Calculated properties

At the EV93 level, a two-dimensional structure of TiP2S6 in R3 (layer count 2) shows a calculated lowest direct bandgap of 1.554 eV.
According to HISS, the (100) surface of NaLiZnO2 in C2/m (10.5 Å film) has a calculated lowest direct bandgap of 4.181 eV.
According to DFT (r2SCAN), Pt2NiAl3 in P4/mmm has a volume per atom of 13.5 Å3/atom.
At the hybrid DFT (HSE06) level, the (010) face of KCl2 in C2/m (4.3 Å thin film) shows an electron affinity χ of 2.85 eV.
At the r2SCAN+D3(BJ) level, a neutral C interstitial in Y3O in P6322 (24-atom cell, Y-rich) shows a formation energy of -0.78 eV.
According to HISS, the (010) surface of Co4PdNi in Amm2 (7.6 Å film) has a vacuum work function of 4.20 eV.
At the DFT (LDA) level, Ag on the Rh site (Ag_Rh) in MnFeRh4Al2 in P4/mmm (1 out of 16) (remark: doubtful: it includes the strain energy of another functional's geometry) shows an energy of substitution of 1.60 eV.
At the DFT (PBEsol) level, FeCo2Ni in P4mm shows a cell parameter a of 2.459 Å, a lattice constant c of 7.006 Å, a crystallographic density D_x of 9.111 g/cm³, an average nearest-neighbor distance of 2.439 Å and a shortest nearest-neighbor distance of 2.419 Å.
At the r2SCAN+SOC level, Ge substituting for Al (site 2 of 5) in In3Al5N6P2 in P3m1 (1 in 15) shows a mean density of states in a window of roughly ±0.4 eV centred on E_F of 0.078 states/eV per atom.
At the DFT (r2SCAN) level, Mg4Bi2N in I4/mmm shows a mean density of states in a window of roughly ±0.2 eV centred on E_F of 0.341 states/eV per atom.
According to HSE12, the (100) surface of CuIn2AsTe2 in I-4m2 (4.4 Å film) has an ionization potential (IP) of 5.11 eV.
At the PET-OMat-S (machine-learned potential) level, Ag12In2Sn in I4/m shows a volume per atom of 18.9 Å3/atom.
According to rev-vdW-DF2, the (100) face of MoPd3 in I4/mmm (5.7 Å thin film) (remark: doubtful: it includes the strain energy of another functional's geometry) has an E_surf of 2.42 J/m².
According to DFT (LDA), Sc3NiZn2 in P4/mmm (remark: doubtful: it includes the strain energy of another functional's geometry) has a formation enthalpy of -0.42 eV atom⁻¹.
At the DFT (LDA) level, a (001) thin film of MgAs2 (around 8 Å in thickness) shows a calculated bandgap of 0.83 eV.
In experiments on As2S2Se (amorphous), the optical gap is 2.1 eV. At the HSE06+D3 level, As2S2Se in P2_1/c shows a calculated bandgap of 1.95 eV.
At the hybrid DFT (HSE06) level, the (001) face of Ba3Au4Cu2 in C2/m (8.7 Å thin film) shows a calculated bandgap of 0.00 eV.
According to PET-MAD-S 1.6 (machine-learned potential), Cu3Au5In in Cm has a modulus of rigidity (Hill average) of 22.60 GPa, an isotropic Young's modulus in the Voigt–Reuss–Hill (VRH) scheme of 63.62 GPa, a max. Γ phonon freq. (computed cell) of 161.8 cm⁻¹, a Voigt-Reuss-Hill Poisson ratio ν_VRH of 0.408, a longitudinal acoustic velocity (polycrystalline average) of 3.133 km/s and an isotropic aggregate V_S of 1.236 km/s.
At the hybrid DFT (HSE06) level, a neutral Al antisite on the Ga site (Al_Ga) in SrGa2Al6 in P4/mmm (pure-element reservoirs, 36-atom supercell) (remark: doubtful: it includes the strain energy of another functional's geometry) shows a formation energy of 0.41 eV.
According to DFT (r2SCAN), NbNi17 in P-6m2 (distant pair) (remark: doubtful: it includes the strain energy of another functional's geometry) has an E(pair) − E(isolated defects) of -0.369 eV.
At the r2SCAN+SOC level, the (11-20) face of SrPd2In in P6_3/mmc (9.2 Å thin film) (remark: doubtful: it includes the strain energy of another functional's geometry) shows an E_surf of 0.93 J/m².
At the r2SCAN+D3(BJ) level, In2Ga2Te3S3 in Cm shows an average S nearest-neighbor distance of 2.358 Å and an average Te nearest-neighbor distance of 2.591 Å.
At the SevenNet-0 (machine-learned potential) level, Al on the Ti site (Al_Ti) in Ag2Cu2TiS4 in I-42m (1 out of 4) shows an energy of substitution of 1.93 eV.
At the BLYP level, the (001) surface of Mg6Pt5Ag in P2/m (13.7 Å film) shows a vacuum work function of 3.50 eV.
At the DFT (LDA) level, the (101) surface of Sc2Ge in P4/nmm (10.6 Å film) shows a vacuum work function of 2.66 eV.
At the optB86b-vdW level, a (110) thin film of MgYPt2 (around 7 Å in thickness) (remark: doubtful) shows a mean density of states in a window of roughly ±0.2 eV centred on E_F of 0.300 states/eV per atom.
According to DFT (r2SCAN), the (11-20) face of SrNiGe2 in R-3m (4.0 Å thin film) has an E_surf of 0.94 J/m².
At the DFT (LDA) level, a neutral Al-site vacancy (V_Al) (11-fold site) in ScFeAl5 in P4/mmm (pure-element reservoirs, 28-atom supercell) (remark: doubtful: it includes the strain energy of another functional's geometry) shows a formation energy of 2.71 eV.
At the DFT (r2SCAN) level, MnPd4Zn3 in Pmmm shows a cell parameter a of 3.409 Å, a cell length b of 4.088 Å, a lattice constant c of 8.149 Å, a crystallographic density D_x of 9.898 g/cm³, an average nearest-neighbor distance of 2.649 Å and a mean Pd–neighbor distance (12 nearest neighbors) of 2.734 Å.
At the HISS level, a (111) thin film of V (around 8 Å in thickness) shows a calculated bandgap of 0.00 eV.
At the hybrid DFT (HSE06) level, Hf3Ti3GeSi2 in P-62m (remark: doubtful: it includes the strain energy of another functional's geometry) shows a formation enthalpy of -0.79 eV atom⁻¹.
Experimentally, CdS (F-43m) has a volume of 24.81 Å³/atom (diffraction). According to PET-OMAD-S+D3(BJ) (machine-learned potential), CdS in R3m has a volume per atom of 24.0 Å3/atom.